Relaxed structures from a DFT study of interstitial W in Ge (Fd-3m)

They can include metastable forms and reference structures, such as a clean host or a free molecule. Learned potentials proposed many of the starting structures, and made any amorphous part.

A periodic cell (Ge54W, charge +2), relaxed in r2SCAN:
55
Lattice="8.5147 -8.5147 0 8.5147 0 8.5147 0 -8.5147 8.5147" pbc="T T T"
Ge 7.819 -6.375 2.111
Ge 4.976 -3.539 2.127
Ge 2.136 -0.696 2.109
Ge 9.246 -10.641 3.536
Ge 6.389 -7.78 3.535
Ge 3.559 -4.956 3.546
Ge 7.824 -9.204 4.906
Ge 4.976 -6.369 4.954
Ge 10.7 -6.33 4.99
Ge 2.144 -3.54 4.953
Ge 7.8 -3.491 4.994
Ge 5.022 -0.716 4.991
Ge 6.412 -10.623 6.319
Ge 9.237 -7.789 6.332
Ge 9.26 -13.478 6.375
Ge 12.082 -10.654 6.377
Ge 3.554 -7.77 6.377
Ge 6.375 -4.946 6.379
Ge 7.772 -12.098 7.734
Ge 4.933 -9.261 7.733
Ge 10.704 -9.168 7.739
Ge 7.86 -6.326 7.742
Ge 2.145 -6.37 7.837
Ge 13.523 -6.404 7.836
Ge 4.97 -3.544 7.838
Ge 10.629 -3.508 7.835
Ge 7.812 -0.703 7.822
Ge 9.165 -10.56 9.025
Ge 6.467 -7.867 9.027
Ge 9.233 -16.309 9.228
Ge 6.399 -13.46 9.235
Ge 3.571 -10.631 9.236
Ge 14.91 -10.636 9.233
Ge 12.067 -7.793 9.238
Ge 9.239 -4.963 9.238
Ge 12.071 -13.473 9.302
Ge 7.816 -9.215 10.609
Ge 13.498 -9.215 10.628
Ge 10.655 -6.376 10.645
Ge 7.816 -3.535 10.629
Ge 10.48 -11.868 10.651
Ge 5.151 -6.56 10.653
Ge 12.149 -16.38 12.035
Ge 14.988 -13.569 12.029
W 12.079 -13.465 11.991
Ge 9.166 -13.381 12.029
Ge 6.406 -10.624 12.036
Ge 11.99 -10.56 12.036
Ge 9.227 -7.805 12.04
Ge 13.463 -12.087 13.509
Ge 10.611 -9.196 13.512
Ge 7.834 -6.423 13.514
Ge 14.92 -16.323 14.928
Ge 9.225 -10.622 14.929
Ge 12.082 -13.466 15.032

A periodic cell (Ge54W, charge +4), relaxed in HSE06:
55
Lattice="8.5147 -8.5147 0 8.5147 0 8.5147 0 -8.5147 8.5147" pbc="T T T"
Ge 7.783 -6.391 2.136
Ge 4.958 -3.568 2.134
Ge 2.047 -0.787 2.102
Ge 9.216 -10.652 3.623
Ge 6.382 -7.8 3.553
Ge 3.553 -4.971 3.553
Ge 4.967 -6.386 4.942
Ge 7.789 -9.203 4.964
Ge 10.572 -6.372 4.995
Ge 2.149 -3.564 4.964
Ge 7.789 -3.563 4.968
Ge 4.98 -0.784 4.991
Ge 9.236 -13.446 6.423
Ge 6.424 -10.633 6.423
Ge 12.029 -10.648 6.423
Ge 3.562 -7.791 6.363
Ge 9.219 -7.837 6.424
Ge 6.372 -4.981 6.364
Ge 7.819 -12.051 7.819
Ge 4.956 -9.211 7.769
Ge 10.628 -9.238 7.822
Ge 2.146 -6.398 7.771
Ge 7.788 -6.376 7.771
Ge 13.478 -6.39 7.832
Ge 4.977 -3.562 7.768
Ge 10.537 -3.461 7.946
Ge 7.895 -0.814 7.947
Ge 9.247 -16.254 9.238
Ge 6.405 -13.461 9.217
Ge 12.026 -13.444 9.187
Ge 14.833 -10.676 9.247
Ge 3.612 -10.619 9.237
Ge 9.224 -10.646 9.245
Ge 6.423 -7.845 9.187
Ge 12.04 -7.828 9.219
Ge 9.193 -5.036 9.248
Ge 4.965 -6.389 10.49
Ge 10.64 -12.06 10.631
Ge 7.81 -9.229 10.631
Ge 13.489 -9.202 10.648
Ge 7.862 -3.496 10.625
Ge 10.667 -6.382 10.65
Ge 12.081 -16.31 11.958
Ge 9.219 -13.458 12.033
Ge 14.877 -13.5 11.999
Ge 6.411 -10.652 12.029
Ge 12.034 -10.628 12.025
Ge 9.237 -7.833 12.028
W 13.473 -14.908 13.518
Ge 13.462 -11.965 13.505
Ge 10.659 -9.21 13.483
Ge 7.899 -6.409 13.511
Ge 9.224 -10.643 14.841
Ge 15.01 -16.408 14.903
Ge 11.987 -13.358 14.902

A periodic cell (Ge54W, charge -2), relaxed in HSE06 with forces of up to 0.11 eV/Å left:
55
Lattice="8.5147 -8.5147 0 8.5147 0 8.5147 0 -8.5147 8.5147" pbc="T T T"
Ge 7.83 -6.359 2.136
Ge 4.936 -3.563 2.141
Ge 2.029 -0.797 2.163
Ge 9.065 -10.704 3.592
Ge 6.392 -7.75 3.59
Ge 3.482 -4.981 3.553
Ge 7.813 -3.549 4.94
Ge 4.948 -0.727 4.934
Ge 7.898 -9.077 5.042
Ge 4.913 -6.392 4.976
Ge 2.046 -3.571 4.956
Ge 9.563 -7.413 6.009
Ge 11.982 -10.618 6.322
Ge 6.387 -4.98 6.33
Ge 6.482 -10.58 6.381
Ge 9.261 -13.514 6.497
Ge 3.55 -7.819 6.471
Ge 10.614 -9.035 7.607
Ge 7.896 -6.429 7.606
Ge 4.888 -3.586 7.648
Ge 7.829 -12.036 7.833
Ge 4.976 -9.295 7.817
Ge 13.458 -6.319 7.779
Ge 10.507 -3.606 7.91
Ge 2.098 -6.471 7.95
Ge 7.5 -1.019 8.106
Ge 6.584 -7.913 9.044
Ge 9.357 -10.543 9.073
Ge 9.088 -16.452 9.239
Ge 12.187 -13.568 9.209
Ge 6.386 -13.469 9.239
Ge 3.491 -10.68 9.246
Ge 11.925 -7.616 9.169
Ge 8.99 -4.979 9.283
Ge 14.225 -10.946 9.641
Ge 5.159 -6.697 10.517
Ge 10.685 -11.869 10.599
Ge 7.897 -9.284 10.604
Ge 13.333 -8.912 10.633
Ge 10.479 -6.337 10.67
Ge 7.567 -3.677 10.794
W 13.263 -12.641 11.335
Ge 12.063 -16.378 11.986
Ge 9.265 -13.352 11.962
Ge 6.395 -10.646 12.043
Ge 12.055 -10.413 12.052
Ge 6.643 -5.516 12.127
Ge 9.259 -7.918 12.152
Ge 11.496 -14.085 12.642
Ge 13.499 -11.999 13.651
Ge 10.616 -9.316 13.655
Ge 7.896 -6.656 13.778
Ge 11.98 -13.421 14.969
Ge 14.809 -16.492 15.091
Ge 9.087 -10.676 15.051

A periodic cell (Ge54W, charge -4), relaxed in HSE06 with forces of up to 0.11 eV/Å left:
55
Lattice="8.5147 -8.5147 0 8.5147 0 8.5147 0 -8.5147 8.5147" pbc="T T T"
Ge 7.72 -6.346 2.032
Ge 4.991 -3.436 2.153
Ge 2.181 -0.333 2.369
Ge 9.274 -10.55 3.532
Ge 6.377 -7.807 3.532
Ge 3.551 -4.922 3.542
Ge 10.914 -6.973 4.452
Ge 7.878 -3.664 4.914
Ge 7.766 -9.246 4.99
Ge 4.942 -6.395 4.96
Ge 2.145 -3.49 4.974
Ge 5.568 -0.613 5.709
Ge 9.181 -13.449 6.343
Ge 9.318 -7.788 6.297
Ge 6.301 -10.657 6.414
Ge 12.14 -10.608 6.41
Ge 3.496 -7.805 6.4
Ge 6.39 -4.98 6.396
Ge 7.67 -0.666 7.54
Ge 12.974 -6.247 7.592
Ge 7.853 -6.414 7.747
Ge 7.699 -12.109 7.811
Ge 10.569 -9.304 7.798
Ge 2.008 -6.42 7.808
Ge 4.939 -3.589 7.841
Ge 4.91 -9.205 7.86
Ge 10.658 -3.412 7.873
Ge 6.137 -13.546 9.114
Ge 9.106 -16.403 9.239
Ge 11.973 -13.501 9.218
Ge 9.118 -10.691 9.246
Ge 14.921 -10.598 9.162
Ge 11.992 -7.831 9.189
Ge 6.397 -7.747 9.234
Ge 9.23 -4.953 9.213
Ge 3.455 -10.493 9.419
Ge 10.549 -12.115 10.645
Ge 13.459 -9.232 10.607
Ge 10.643 -6.389 10.644
Ge 7.851 -3.452 10.607
Ge 7.707 -9.271 10.667
Ge 4.926 -6.306 10.661
Ge 4.629 -8.5 11.825
Ge 14.898 -13.391 12.008
Ge 12.056 -10.709 12.031
Ge 9.245 -7.894 11.999
Ge 9.303 -13.689 12.109
Ge 6.333 -10.598 12.268
Ge 7.854 -6.353 13.246
Ge 13.379 -12.146 13.55
Ge 10.645 -9.288 13.468
W 13.501 -15.159 13.558
Ge 11.446 -13.454 14.641
Ge 9.179 -10.697 14.884
Ge 15.399 -15.385 15.482

A periodic cell (Ge54W, charge -3, net moment 1 μB), relaxed in HSE06:
55
Lattice="8.5147 -8.5147 0 8.5147 0 8.5147 0 -8.5147 8.5147" pbc="T T T"
Ge 7.735 -6.398 2.013
Ge 4.962 -3.479 2.115
Ge 2.143 -0.452 2.232
Ge 9.275 -10.585 3.541
Ge 6.383 -7.835 3.514
Ge 3.555 -4.941 3.536
Ge 7.821 -3.669 4.846
Ge 4.95 -6.418 4.933
Ge 7.801 -9.233 4.979
Ge 10.989 -6.289 5.008
Ge 2.199 -3.472 4.974
Ge 5.643 -0.569 5.588
Ge 9.25 -13.452 6.331
Ge 6.306 -10.724 6.325
Ge 9.344 -7.757 6.301
Ge 12.197 -10.563 6.384
Ge 3.515 -7.843 6.361
Ge 6.384 -4.993 6.365
Ge 13.042 -6.131 7.534
Ge 7.571 -0.723 7.543
Ge 7.84 -6.412 7.733
Ge 7.743 -12.107 7.758
Ge 4.931 -9.269 7.776
Ge 10.631 -9.257 7.781
Ge 2.054 -6.443 7.775
Ge 4.927 -3.616 7.809
Ge 10.269 -3.184 8.155
Ge 9.083 -16.413 9.141
Ge 6.213 -13.525 9.111
Ge 12.068 -7.776 9.142
Ge 12.006 -13.552 9.213
Ge 9.173 -10.688 9.178
Ge 14.874 -10.656 9.184
Ge 6.411 -7.832 9.155
Ge 9.097 -4.997 9.332
Ge 3.482 -10.478 9.385
Ge 10.587 -12.113 10.601
Ge 7.755 -9.294 10.607
Ge 13.446 -9.252 10.606
Ge 4.916 -6.495 10.576
Ge 10.669 -6.399 10.624
Ge 7.747 -3.493 10.708
Ge 9.297 -13.646 12.039
Ge 14.952 -13.622 11.972
Ge 4.216 -8.434 11.958
Ge 9.334 -7.978 11.96
Ge 12.097 -10.804 12.052
Ge 6.296 -10.571 12.155
Ge 8.021 -6.435 13.253
W 13.633 -15.104 13.487
Ge 10.687 -9.37 13.464
Ge 13.253 -12.327 13.658
Ge 9.081 -10.672 14.835
Ge 11.447 -13.063 15.18
Ge 15.44 -15.414 15.444

A periodic cell (Ge54W, charge +3, net moment 1 μB), relaxed in HSE06:
55
Lattice="8.5147 -8.5147 0 8.5147 0 8.5147 0 -8.5147 8.5147" pbc="T T T"
Ge 7.782 -6.386 2.132
Ge 4.965 -3.568 2.132
Ge 2.078 -0.755 2.127
Ge 9.218 -10.65 3.607
Ge 6.382 -7.802 3.553
Ge 3.552 -4.971 3.553
Ge 4.967 -6.387 4.948
Ge 7.792 -9.211 4.965
Ge 10.583 -6.347 4.998
Ge 2.144 -3.561 4.965
Ge 7.796 -3.556 4.965
Ge 5.001 -0.77 4.991
Ge 9.232 -13.457 6.412
Ge 6.411 -10.639 6.412
Ge 12.039 -10.644 6.409
Ge 3.557 -7.797 6.37
Ge 9.222 -7.829 6.409
Ge 6.377 -4.976 6.368
Ge 7.814 -12.055 7.808
Ge 4.959 -9.216 7.775
Ge 10.633 -9.234 7.808
Ge 2.139 -6.394 7.775
Ge 7.794 -6.381 7.772
Ge 13.479 -6.388 7.787
Ge 4.972 -3.557 7.771
Ge 10.551 -3.466 7.957
Ge 7.886 -0.802 7.957
Ge 6.395 -13.472 9.202
Ge 12.03 -13.449 9.19
Ge 9.224 -10.644 9.229
Ge 6.418 -7.84 9.19
Ge 12.051 -7.818 9.203
Ge 9.253 -16.263 9.252
Ge 14.84 -10.681 9.258
Ge 3.604 -10.612 9.254
Ge 9.19 -5.029 9.256
Ge 4.965 -6.388 10.501
Ge 10.638 -12.057 10.623
Ge 7.812 -9.23 10.623
Ge 13.482 -9.203 10.645
Ge 10.667 -6.388 10.646
Ge 7.84 -3.519 10.642
Ge 12.078 -16.307 11.974
Ge 9.219 -13.457 12.031
Ge 14.878 -13.502 12.002
Ge 6.412 -10.649 12.03
Ge 12.034 -10.633 12.028
Ge 9.234 -7.834 12.03
W 13.479 -14.903 13.523
Ge 13.446 -11.985 13.505
Ge 10.652 -9.217 13.482
Ge 7.883 -6.428 13.512
Ge 15.037 -16.442 14.903
Ge 11.949 -13.336 14.903
Ge 9.223 -10.644 14.865

A periodic cell (Ge54W, charge +2, net moment 2 μB), relaxed in HSE06:
55
Lattice="8.5147 -8.5147 0 8.5147 0 8.5147 0 -8.5147 8.5147" pbc="T T T"
Ge 7.794 -6.381 2.14
Ge 4.969 -3.559 2.136
Ge 2.067 -0.767 2.098
Ge 9.216 -10.652 3.602
Ge 6.384 -7.802 3.557
Ge 3.55 -4.97 3.556
Ge 7.796 -9.213 4.969
Ge 4.966 -6.386 4.955
Ge 10.62 -6.357 4.982
Ge 2.142 -3.557 4.969
Ge 7.798 -3.555 4.96
Ge 4.993 -0.738 4.97
Ge 9.224 -13.467 6.405
Ge 6.404 -10.647 6.407
Ge 12.052 -10.631 6.399
Ge 3.552 -7.802 6.375
Ge 9.234 -7.817 6.4
Ge 6.381 -4.971 6.375
Ge 7.814 -12.057 7.808
Ge 4.96 -9.223 7.78
Ge 10.639 -9.229 7.805
Ge 2.133 -6.394 7.78
Ge 7.801 -6.383 7.776
Ge 13.475 -6.375 7.831
Ge 4.968 -3.55 7.776
Ge 10.561 -3.483 7.898
Ge 7.862 -0.783 7.901
Ge 9.232 -16.276 9.241
Ge 6.405 -13.463 9.226
Ge 12.038 -13.458 9.196
Ge 14.849 -10.663 9.249
Ge 3.588 -10.634 9.24
Ge 9.228 -10.643 9.229
Ge 6.412 -7.834 9.194
Ge 12.049 -7.822 9.224
Ge 9.206 -5.016 9.247
Ge 4.965 -6.393 10.525
Ge 10.641 -12.059 10.624
Ge 7.811 -9.229 10.623
Ge 10.658 -6.392 10.65
Ge 7.84 -3.514 10.622
Ge 13.477 -9.212 10.654
Ge 12.045 -16.339 11.957
Ge 9.231 -13.46 12.048
Ge 14.906 -13.477 11.998
Ge 6.409 -10.641 12.042
Ge 12.038 -10.645 12.046
Ge 9.227 -7.831 12.043
W 13.483 -14.908 13.47
Ge 13.455 -12.013 13.497
Ge 10.648 -9.221 13.478
Ge 7.858 -6.42 13.497
Ge 9.217 -10.641 14.872
Ge 14.993 -16.393 14.959
Ge 11.995 -13.377 14.965

A periodic cell (Ge54W, charge +1, net moment 3 μB), relaxed in HSE06:
55
Lattice="8.5147 -8.5147 0 8.5147 0 8.5147 0 -8.5147 8.5147" pbc="T T T"
Ge 7.796 -6.374 2.133
Ge 4.973 -3.55 2.134
Ge 2.098 -0.732 2.136
Ge 9.215 -10.651 3.588
Ge 6.389 -7.807 3.551
Ge 3.546 -4.964 3.551
Ge 4.965 -6.388 4.947
Ge 7.803 -3.548 4.948
Ge 7.799 -9.216 4.972
Ge 10.646 -6.347 4.986
Ge 2.138 -3.552 4.97
Ge 4.996 -0.705 4.975
Ge 9.21 -13.474 6.39
Ge 6.395 -10.662 6.393
Ge 12.06 -10.618 6.386
Ge 3.546 -7.809 6.366
Ge 9.248 -7.809 6.387
Ge 6.385 -4.968 6.365
Ge 7.8 -12.071 7.806
Ge 4.959 -9.237 7.765
Ge 10.65 -9.218 7.805
Ge 2.119 -6.395 7.764
Ge 7.815 -6.382 7.762
Ge 13.481 -6.384 7.801
Ge 4.97 -3.539 7.761
Ge 10.549 -3.473 7.919
Ge 7.875 -0.799 7.916
Ge 6.379 -13.482 9.221
Ge 12.033 -13.457 9.157
Ge 9.226 -10.645 9.209
Ge 6.415 -7.838 9.155
Ge 12.068 -7.805 9.219
Ge 9.242 -16.281 9.253
Ge 14.855 -10.678 9.263
Ge 3.582 -10.619 9.255
Ge 9.191 -5.012 9.265
Ge 4.973 -6.385 10.474
Ge 10.641 -12.065 10.604
Ge 7.809 -9.228 10.602
Ge 13.472 -9.217 10.648
Ge 10.656 -6.398 10.646
Ge 7.803 -3.55 10.666
Ge 12.096 -16.283 11.962
Ge 9.239 -13.465 12.047
Ge 14.851 -13.538 12.016
Ge 12.039 -10.654 12.039
Ge 6.403 -10.626 12.045
Ge 9.223 -7.833 12.036
Ge 13.442 -12.029 13.493
Ge 10.642 -9.231 13.466
Ge 7.846 -6.428 13.487
W 13.474 -14.907 13.643
Ge 9.219 -10.646 14.881
Ge 15.049 -16.426 14.993
Ge 11.96 -13.327 15.005

A periodic cell (Ge54W, charge +1, net moment 1 μB), relaxed in HSE06:
55
Lattice="8.5147 -8.5147 0 8.5147 0 8.5147 0 -8.5147 8.5147" pbc="T T T"
Ge 7.788 -6.373 2.132
Ge 4.977 -3.566 2.128
Ge 2.104 -0.727 2.131
Ge 9.22 -10.648 3.584
Ge 6.382 -7.802 3.557
Ge 3.551 -4.972 3.556
Ge 7.797 -9.22 4.97
Ge 4.966 -6.388 4.966
Ge 10.607 -6.318 4.973
Ge 2.134 -3.556 4.969
Ge 7.809 -3.547 4.971
Ge 5.026 -0.763 4.959
Ge 9.218 -13.483 6.392
Ge 6.383 -10.655 6.39
Ge 12.062 -10.636 6.388
Ge 3.547 -7.806 6.389
Ge 9.233 -7.803 6.386
Ge 6.384 -4.968 6.388
Ge 7.806 -12.063 7.789
Ge 4.967 -9.226 7.789
Ge 10.648 -9.22 7.786
Ge 2.129 -6.386 7.79
Ge 7.804 -6.39 7.788
Ge 13.47 -6.373 7.775
Ge 4.963 -3.549 7.789
Ge 10.576 -3.479 7.922
Ge 7.852 -0.76 7.919
Ge 6.39 -13.478 9.2
Ge 12.042 -13.462 9.21
Ge 9.229 -10.641 9.202
Ge 6.406 -7.828 9.208
Ge 12.062 -7.808 9.203
Ge 9.243 -16.278 9.259
Ge 14.857 -10.665 9.258
Ge 3.587 -10.619 9.263
Ge 9.202 -5.008 9.257
Ge 4.965 -6.39 10.539
Ge 10.636 -12.05 10.617
Ge 7.818 -9.234 10.616
Ge 13.469 -9.21 10.647
Ge 10.659 -6.398 10.643
Ge 7.819 -3.534 10.64
Ge 12.064 -16.331 12.013
Ge 14.91 -13.488 12.013
Ge 9.221 -13.448 12.044
Ge 6.424 -10.655 12.039
Ge 9.234 -7.84 12.044
Ge 12.034 -10.643 12.05
W 13.485 -14.904 13.45
Ge 13.431 -12.032 13.484
Ge 10.642 -9.229 13.485
Ge 7.854 -6.444 13.483
Ge 15 -16.428 14.925
Ge 11.952 -13.367 14.944
Ge 9.216 -10.635 14.908

A periodic cell (Ge54W, charge +2), relaxed in DD-RSH-CAM:
55
Lattice="8.5147 -8.5147 0 8.5147 0 8.5147 0 -8.5147 8.5147" pbc="T T T"
Ge 7.774 -6.373 2.126
Ge 4.978 -3.576 2.126
Ge 2.102 -0.723 2.168
Ge 9.217 -10.65 3.604
Ge 6.381 -7.802 3.55
Ge 3.551 -4.972 3.55
Ge 7.79 -9.213 4.971
Ge 4.967 -6.387 4.953
Ge 10.586 -6.297 4.993
Ge 2.141 -3.562 4.97
Ge 7.815 -3.543 4.971
Ge 5.042 -0.779 4.98
Ge 9.222 -13.477 6.395
Ge 6.39 -10.652 6.392
Ge 12.054 -10.64 6.391
Ge 3.551 -7.803 6.372
Ge 9.231 -7.81 6.386
Ge 6.384 -4.968 6.369
Ge 13.475 -6.377 7.714
Ge 7.806 -12.063 7.788
Ge 4.963 -9.221 7.776
Ge 10.646 -9.22 7.785
Ge 2.136 -6.39 7.778
Ge 7.799 -6.385 7.772
Ge 4.968 -3.555 7.774
Ge 10.563 -3.464 8.005
Ge 7.871 -0.78 7.998
Ge 6.378 -13.488 9.173
Ge 12.036 -13.455 9.193
Ge 9.228 -10.642 9.194
Ge 6.415 -7.834 9.19
Ge 12.072 -7.797 9.174
Ge 9.267 -16.259 9.278
Ge 14.838 -10.692 9.279
Ge 3.607 -10.591 9.286
Ge 9.177 -5.028 9.276
Ge 4.964 -6.392 10.514
Ge 10.635 -12.05 10.605
Ge 7.819 -9.235 10.604
Ge 13.469 -9.198 10.64
Ge 10.671 -6.4 10.639
Ge 7.816 -3.54 10.674
Ge 12.09 -16.307 12.014
Ge 14.88 -13.518 12.02
Ge 9.217 -13.444 12.021
Ge 6.429 -10.657 12.02
Ge 12.027 -10.635 12.027
Ge 9.237 -7.845 12.024
W 13.478 -14.903 13.526
Ge 13.411 -12.008 13.5
Ge 10.639 -9.232 13.488
Ge 7.874 -6.465 13.506
Ge 15.069 -16.494 14.887
Ge 11.889 -13.297 14.899
Ge 9.221 -10.639 14.917

A periodic cell (Ge54W, charge +1, net moment 1 μB), relaxed in DD-RSH-CAM:
55
Lattice="8.5147 -8.5147 0 8.5147 0 8.5147 0 -8.5147 8.5147" pbc="T T T"
Ge 4.973 -3.567 2.115
Ge 2.074 -0.71 2.14
Ge 7.796 -6.359 2.155
Ge 3.552 -4.97 3.549
Ge 9.213 -10.646 3.598
Ge 6.387 -7.808 3.558
Ge 5.041 -0.804 4.944
Ge 7.796 -9.216 4.985
Ge 4.968 -6.388 4.956
Ge 10.704 -6.282 5.019
Ge 2.137 -3.558 4.966
Ge 7.826 -3.556 4.965
Ge 9.222 -13.48 6.389
Ge 6.372 -10.685 6.368
Ge 12.061 -10.64 6.386
Ge 3.55 -7.808 6.376
Ge 9.268 -7.787 6.36
Ge 6.388 -4.968 6.375
Ge 7.805 -12.066 7.785
Ge 4.965 -9.24 7.767
Ge 10.649 -9.219 7.78
Ge 2.135 -6.385 7.78
Ge 7.819 -6.387 7.762
Ge 13.398 -6.303 7.785
Ge 4.961 -3.556 7.779
Ge 7.792 -0.707 7.935
Ge 10.485 -3.386 7.964
Ge 6.397 -13.482 9.202
Ge 12.049 -13.472 9.204
Ge 9.241 -10.654 9.193
Ge 6.421 -7.839 9.171
Ge 12.065 -7.817 9.204
Ge 9.233 -16.252 9.258
Ge 14.832 -10.664 9.262
Ge 3.577 -10.59 9.277
Ge 9.178 -5.002 9.268
Ge 4.983 -6.407 10.518
Ge 10.644 -12.061 10.616
Ge 7.825 -9.242 10.591
Ge 10.663 -6.394 10.632
Ge 13.457 -9.218 10.668
Ge 7.8 -3.518 10.652
Ge 12.129 -16.393 11.984
Ge 14.952 -13.549 12.002
Ge 6.445 -10.677 12.014
Ge 9.254 -7.858 12.018
Ge 9.267 -13.466 12.071
Ge 12.045 -10.682 12.072
W 13.488 -14.925 13.451
Ge 13.396 -12.111 13.523
Ge 10.649 -9.241 13.48
Ge 7.896 -6.459 13.47
Ge 14.977 -16.399 14.904
Ge 9.151 -10.57 14.907
Ge 11.906 -13.304 15.071

A periodic cell (Ge54W), relaxed in DD-RSH-CAM:
55
Lattice="8.5147 -8.5147 0 8.5147 0 8.5147 0 -8.5147 8.5147" pbc="T T T"
Ge 7.823 -6.348 2.125
Ge 4.968 -3.525 2.138
Ge 2.202 -0.597 2.171
Ge 9.251 -10.651 3.472
Ge 6.382 -7.774 3.527
Ge 3.547 -4.946 3.563
Ge 7.84 -9.216 4.865
Ge 4.943 -0.587 4.92
Ge 4.971 -6.37 4.961
Ge 10.566 -6.224 5.014
Ge 2.124 -3.521 4.959
Ge 7.708 -3.448 5.059
Ge 6.473 -10.684 6.291
Ge 9.303 -7.84 6.292
Ge 9.253 -13.519 6.361
Ge 12.125 -10.653 6.362
Ge 3.563 -7.745 6.438
Ge 6.349 -4.962 6.435
Ge 4.97 -9.345 7.669
Ge 10.744 -9.193 7.745
Ge 7.93 -6.373 7.684
Ge 7.809 -12.13 7.754
Ge 13.482 -6.357 7.799
Ge 2.199 -6.31 7.899
Ge 4.913 -3.6 7.895
Ge 10.584 -3.471 7.897
Ge 7.772 -0.665 7.877
Ge 6.805 -8.224 8.837
Ge 9.289 -10.668 9.067
Ge 9.256 -16.282 9.244
Ge 6.377 -13.464 9.24
Ge 12.077 -7.771 9.241
Ge 14.881 -10.662 9.252
Ge 3.564 -10.589 9.267
Ge 9.191 -4.965 9.267
Ge 12.312 -13.712 9.472
Ge 5.434 -6.838 10.169
Ge 7.97 -9.372 10.638
Ge 13.469 -9.22 10.645
Ge 10.542 -11.916 10.695
Ge 10.643 -6.369 10.652
Ge 7.715 -3.609 10.691
Ge 14.666 -13.726 11.848
Ge 12.313 -16.074 11.856
W 11.989 -13.356 12.094
Ge 9.073 -13.332 12.114
Ge 6.355 -10.576 12.068
Ge 11.939 -10.458 12.139
Ge 9.172 -7.751 12.065
Ge 7.698 -6.339 13.434
Ge 13.365 -11.937 13.541
Ge 10.551 -9.098 13.582
Ge 14.902 -16.301 14.923
Ge 12.012 -13.391 15.037
Ge 9.182 -10.586 14.974

A periodic cell (Ge54W, charge -1, net moment 1 μB), relaxed in DD-RSH-CAM:
55
Lattice="8.5147 -8.5147 0 8.5147 0 8.5147 0 -8.5147 8.5147" pbc="T T T"
Ge 7.834 -6.336 2.14
Ge 4.964 -3.52 2.137
Ge 2.21 -0.576 2.19
Ge 9.244 -10.644 3.468
Ge 6.38 -7.774 3.525
Ge 3.541 -4.942 3.57
Ge 7.837 -9.214 4.877
Ge 4.928 -0.579 4.922
Ge 4.971 -6.369 4.972
Ge 10.579 -6.209 4.99
Ge 2.112 -3.509 4.96
Ge 7.705 -3.44 5.069
Ge 6.451 -10.689 6.285
Ge 9.318 -7.817 6.271
Ge 9.246 -13.51 6.366
Ge 12.115 -10.643 6.367
Ge 3.546 -7.741 6.447
Ge 6.336 -4.943 6.452
Ge 4.964 -9.34 7.668
Ge 7.932 -6.369 7.673
Ge 7.804 -12.109 7.759
Ge 10.717 -9.189 7.752
Ge 13.474 -6.347 7.799
Ge 2.196 -6.288 7.906
Ge 4.879 -3.596 7.91
Ge 10.58 -3.468 7.905
Ge 7.76 -0.65 7.893
Ge 6.865 -8.279 8.791
Ge 9.274 -10.66 9.102
Ge 9.261 -16.273 9.25
Ge 6.382 -13.464 9.244
Ge 12.076 -7.775 9.242
Ge 14.872 -10.666 9.251
Ge 3.552 -10.573 9.276
Ge 9.174 -4.956 9.276
Ge 12.326 -13.735 9.489
Ge 5.481 -6.878 10.1
Ge 10.569 -11.963 10.647
Ge 10.637 -6.366 10.65
Ge 7.959 -9.36 10.672
Ge 13.458 -9.231 10.655
Ge 7.695 -3.613 10.705
Ge 12.363 -16.063 11.823
Ge 14.665 -13.771 11.82
W 12.057 -13.413 12.039
Ge 9.095 -13.314 12.126
Ge 6.336 -10.574 12.089
Ge 11.932 -10.502 12.133
Ge 9.179 -7.743 12.086
Ge 7.699 -6.329 13.436
Ge 13.378 -11.961 13.524
Ge 10.557 -9.118 13.582
Ge 14.895 -16.293 14.925
Ge 12.006 -13.382 15.024
Ge 9.169 -10.575 15.002

A periodic cell (Ge54W, charge +4), relaxed in DD-RSH-CAM:
55
Lattice="8.5147 -8.5147 0 8.5147 0 8.5147 0 -8.5147 8.5147" pbc="T T T"
Ge 7.783 -6.388 2.136
Ge 4.961 -3.568 2.134
Ge 2.045 -0.788 2.104
Ge 6.383 -7.801 3.55
Ge 3.553 -4.97 3.55
Ge 9.216 -10.652 3.627
Ge 4.967 -6.386 4.939
Ge 7.788 -9.201 4.969
Ge 10.579 -6.376 4.993
Ge 2.151 -3.566 4.969
Ge 7.789 -3.563 4.967
Ge 4.976 -0.778 4.99
Ge 9.232 -13.447 6.423
Ge 6.423 -10.636 6.422
Ge 12.03 -10.644 6.422
Ge 3.563 -7.791 6.361
Ge 9.223 -7.836 6.423
Ge 6.371 -4.981 6.361
Ge 7.82 -12.05 7.822
Ge 4.957 -9.21 7.767
Ge 10.627 -9.239 7.825
Ge 2.147 -6.397 7.769
Ge 7.787 -6.377 7.769
Ge 13.478 -6.39 7.827
Ge 4.976 -3.563 7.767
Ge 10.537 -3.463 7.947
Ge 7.893 -0.813 7.949
Ge 9.249 -16.252 9.237
Ge 6.402 -13.464 9.212
Ge 12.027 -13.445 9.187
Ge 14.831 -10.678 9.247
Ge 3.613 -10.617 9.236
Ge 9.223 -10.646 9.248
Ge 6.422 -7.845 9.188
Ge 12.043 -7.825 9.215
Ge 9.191 -5.038 9.248
Ge 4.965 -6.389 10.492
Ge 10.641 -12.061 10.633
Ge 7.809 -9.229 10.633
Ge 13.487 -9.202 10.648
Ge 7.862 -3.496 10.629
Ge 10.668 -6.384 10.65
Ge 12.079 -16.313 11.953
Ge 9.223 -13.461 12.036
Ge 14.879 -13.497 11.995
Ge 6.407 -10.648 12.032
Ge 12.037 -10.631 12.027
Ge 9.233 -7.83 12.03
W 13.473 -14.908 13.516
Ge 13.466 -11.97 13.503
Ge 10.659 -9.21 13.482
Ge 7.893 -6.405 13.509
Ge 9.224 -10.643 14.841
Ge 15.012 -16.409 14.907
Ge 11.985 -13.357 14.906
